Simulation summary

* TiS2 (titanium disulfide) (No. 225): GFN1-xTB (tight binding) average DOS within approximately ±0.2 eV of the Fermi level 1.418 states/eV per atom, average vF 1.149 10⁵ m/s
* GaAlN2 (No. 31): PBE+D3 calculated electronic band gap 2.56 eV
* Cd3Sc2SiO8 (No. 8): SevenNet-0 (machine-learned potential) min. optical phonon freq. at Γ (imag. as negative) -322.1 cm-1
* Sr2TiRuO6 (I4/m), +0.8% biaxial strain in the (001) plane: AM05 total magnetic moment per atom 0.19 Bohr magnetons per atom
* Sc4InN5 (No. 166): PBEsol0 calculated min. direct gap 3.207 eV
* MnFeNi2 (No. 25), under uniaxial strain of -1.2% in the [100] direction: SCAN (remark: doubtful: the result may owe much to the strain of another method's geometry) average DOS within approximately ±0.4 eV of the Fermi level 0.686 states/eV per atom, spin polarization near the Fermi level -28.82 %, highest spin magnetic moment among all atomic sites 3.417 μ_B
* Mg2Zn3O5 (No. 166), at a pressure of 9 GPa: LDA directional harmonic mean hole mass ⟨1/mh*⟩⁻¹ 1.197 mₑ
* IrCo2 (No. 156): PBE E_f 0.04 eV per atom
* MgS2 (No. 166), R-3m symmetry prior to optimization: revPBE+D4 (remark: doubtful) orientationally averaged electronic relative permittivity εr,∞ 6.101, long-wavelength index of refraction (isotropic average) 2.470
* HfGeTi2O8 (No. 25), ε_biax = -3% in the (001) plane: r2SCAN+rVV10 calculated min. direct gap 3.546 eV
* 1T-niobium ditelluride (No. 164): LDA cell volume per atom 24.9 A^3/atom; vs experiment: NbTe2 (C2/m): volume = 26.20 Å³/atom (diffraction)
* AgCuNiSn (No. 160): MACE-MPA-0 (machine-learned potential) elastic tensor component C11 165.3 GPa, elastic tensor component C12 99.76 GPa, elastic tensor component C13 72.37 GPa, elastic tensor component C33 113.8 GPa, elastic tensor component C44 -3.92 GPa
* CoSe (cobalt(II) selenide) (No. 194): PBE E_f -0.10 eV per atom; vs experiment: formation enthalpy = -14.6 kcal/mol (298 K)
* SnC (tin carbide) (No. 186): PBEsol cell volume per atom 15.9 A^3/atom
* WMoS2Se2 (No. 8), under uniaxial strain of +2.4% in the [001] direction: PBE+D3(BJ) calculated min. direct gap 1.397 eV; vs experiment: WMoS2Se2 (alloy, P63/mmc): optical gap = 1.74 eV (nanostructure, UV-Vis absorbance)
* Mg2LaPd9 (No. 166): PET-OMat-S (machine-learned potential) (remark: without LO-TO splitting) highest Γ-point phonon frequency 286 cm-1
* Lu2CrGa8 (No. 123): PBE total magnetic moment per atom 0.00 Bohr magnetons per atom
* PdPt2Co3O6 (C2/m), at 4 GPa: PBEsol cell volume per atom 9.9 A^3/atom
* L11 NiCu: PBEsol cell volume per atom 10.8 A^3/atom
* SnGe2O6 (No. 5): SevenNet-l3i5 (machine-learned potential) VRH shear modulus G 16.49 GPa, Young's modulus (Voigt–Reuss–Hill average) 41.74 GPa, polycrystalline Poisson's ratio ν (Hill average) 0.266, longitudinal sound speed in the polycrystalline material 3.481 km/s, transverse acoustic velocity vT in polycrystalline form 1.966 km/s, θD from the mean sound velocity 260.7 K
* SnS2 (tin disulfide), isolated sheet: TPSS CBM depth below vacuum 5.17 eV
* Ni4GeSi (No. 166): PBE cell volume per atom 13.2 A^3/atom
* 2H-gallium antimonide: HSE06 calculated electronic band gap 0.24 eV; vs experiment: GaSb (P63mc): band gap = 0.84 eV (nanostructure, monochromated valence EELS onset)
* Ag2SiF6 (silver hexafluorosilicate) (No. 225): PBEsol E_f -2.17 eV per atom
* FeB (iron monoboride) (No. 62), ε_biax = +1% in the (010) plane: PBEsol average DOS within approximately ±0.2 eV of the Fermi level 0.785 states/eV per atom, spin polarization near the Fermi level -74.82 %, highest spin magnetic moment among all atomic sites 1.192 μ_B, strain energy per atom 1.925 meV atom⁻¹, average in-plane stress (σxx + σyy)/2 (tensile > 0) 4.011 GPa; vs experiment: unstrained FeB (Pnma): ordered moment = 1.1 μB (for Fe, 4 K, magnetisation)
* CdHg2Se3 (No. 44): RPBE (remark: without LO-TO splitting) highest Γ-point phonon frequency 180 cm-1
* TaAl2 (Fm-3m): PBEsol E_f 0.60 eV per atom
* CoB (cobalt monoboride) (No. 63), +2.4% strain along the [100] axis, no transverse cell relaxation: PBEsol D(EF) 0.368 states/eV per atom, average vF 3.054 10⁵ m/s
* In4NP2Sb (P-4m2): r2SCAN cell volume per atom 24.7 A^3/atom
* WReSe4 (P21/m), on the lattice of WReS4: rev-vdW-DF2 mean nearest-neighbour distance 2.505 Å, avg. NN distance at the Se site (3 neighbors) 2.530 Å
* ZnSiN2 (zinc silicon nitride) (No. 166), ε_biax = -3% in the (0001) plane: PBEsol cell volume per atom 8.1 A^3/atom
* C15 erbium dialuminide: MACE-MPA-0 (machine-learned potential) E_f -0.51 eV per atom